First-principles data

According to LDA, Ga5PAs4 in I-4 has an average volume per atom of 21.6 Å³ per atom.
According to LDA, cubic KNbO3 (uniaxially strained by -1.2% along [111]) has an average volume per atom of 12.3 Å³ per atom. As measured, unstrained KNbO3 (P4mm) has a volume of 12.98 Å³/atom (diffraction).
According to vdW-DF-C09, Ca1 H2 in Fm-3m (external pressure of 4.5 GPa) has an average volume per atom of 11.9 Å³ per atom. Experiment gives Ca1 H2 (Pnma) at ambient pressure a volume of 12.25 Å³/atom (150 K, diffraction).
At the PBEsol level, ZrTa2C3 in C2/m (C2/m order with 50% unlike pairs) shows an average volume per atom of 11.5 Å³ per atom.
According to PBE, rock salt HfC (uniaxially strained by +1% along [001]) has an average volume per atom of 12.6 Å³ per atom.
At the PBEsol level, half-Heusler TaFeSb shows an average volume per atom of 17.0 Å³ per atom.
At the LDA level, Fe3Si in Pm-3m shows an average volume per atom of 10.4 Å³ per atom. Experimentally, Fe3Si (Fm-3m) has a volume of 11.34 Å³/atom (diffraction).
At the PBEsol level, Sc1 Se2 Tl1 in R-3m (uniaxially strained by -1.2% along [0001]) shows an average volume per atom of 24.9 Å³ per atom.
According to PBE, simple cubic Ge has an average volume per atom of 19.9 Å³ per atom. In the lab, Ge (Fd-3m) shows a volume of 22.64 Å³/atom (298 K, diffraction).
According to SCAN, ordered Sn0.5Ge2.5Pb2 in I-4m2 has an average volume per atom of 31.2 Å³ per atom.
At the PBE level, Mg4OSe3 in R3m shows an average volume per atom of 23.0 Å³ per atom.
At the PBEsol level, Bi1 Co3 In1 S2 in R-3m ((0001) in-plane biaxial strain of -1.5%) shows an average volume per atom of 15.3 Å³ per atom.
At the PBEsol level, Al9 Nb1 Ta2 in Fmmm (uniaxially strained by +0.8% along [001]) shows an average volume per atom of 15.9 Å³ per atom.
At the SevenNet-0 (machine-learned potential) level, O6 S1 Sr3 in Cmcm (external pressure of 2 GPa) shows an average volume per atom of 18.0 Å³ per atom.
At the PBE+D3(BJ) level, Ga2 In2 S1 Se3 in P3m1 ((0001) in-plane biaxial strain of -1%) shows an average volume per atom of 25.6 Å³ per atom.
According to GFN1-xTB (tight binding), Al1 B3 N4 in Pmm2 (remark: doubtful: it relaxed to a cell whose proportions differ from the given one's by over 8%) has an average volume per atom of 11.5 Å³ per atom.
At the PBEsol level, C1 Hf1 N1 Ti1 in R-3m (uniaxially strained by +1% along [11-20]) shows an average volume per atom of 10.8 Å³ per atom.
At the MACE-MPA-0 (machine-learned potential) level, Ba1 Ca1 O6 Ti2 in P4/mmm shows an average volume per atom of 12.4 Å³ per atom.
According to PBEsol, berlinite (AlPO4) in P3121 (at 10 GPa) has an average volume per atom of 10.7 Å³ per atom. In experiments on AlPO4 (P3221) at ambient pressure, the volume is 12.88 Å³/atom (298 K, diffraction).
At the r²SCAN level, Nb1 P3 Ta2 in P-3m1 shows an average volume per atom of 16.1 Å³ per atom.
According to PBEsol, La1 Na1 O6 Ti2 in P4/mmm (uniaxially strained by -1.2% along [010]) has an average volume per atom of 11.5 Å³ per atom.
According to PBE+U, Gd1 Na1 Ni6 O8 in R3 has an average volume per atom of 11.4 Å³ per atom.
According to MACE-MPA-0 (machine-learned potential), zinc-blende GaAs in F-43m (+2% uniaxial strain along [111]) has an average volume per atom of 23.9 Å³ per atom. In experiments on unstrained GaAs (F-43m), the volume is 22.59 Å³/atom (diffraction).
At the PET-OMAD-S (machine-learned potential) level, Mg1 Pb2 S2 Se1 in P3m1 shows an average volume per atom of 23.8 Å³ per atom.
At the r²SCAN level, Ru1 Sn2 in I4/mcm (external pressure of 20 GPa) shows an average volume per atom of 17.5 Å³ per atom. In the lab, Ru1 Sn2 (I4/mcm) at ambient pressure shows a volume of 19.37 Å³/atom (diffraction).
According to LAK, rock salt ScSb has an average volume per atom of 26.4 Å³ per atom. Experiment gives it a volume of 25.14 Å³/atom (diffraction).
At the PBE level, As6 Ba1 Co4 in C2/c shows an average volume per atom of 17.5 Å³ per atom.
At the MACE-MPA-0+D3(BJ) (machine-learned potential) level, Li2 Nb1 O6 Ta1 in R-3 shows an average volume per atom of 10.8 Å³ per atom.
According to r²SCAN, PbCdTe2 in R-3m (-2.4% uniaxial strain along [0001]) has an average volume per atom of 31.1 Å³ per atom.
According to PBE, body-centered tetragonal ZnO has an average volume per atom of 13.0 Å³ per atom. When ZnO (P63mc) is measured, the volume is 11.80 Å³/atom (diffraction).
At the MACE-MPA-0 (machine-learned potential) level, Ag1 Cu3 Ni2 in Pm shows an average volume per atom of 12.6 Å³ per atom.
According to PBEsol, Al3 N4 Ti1 in P-43m has an average volume per atom of 10.9 Å³ per atom.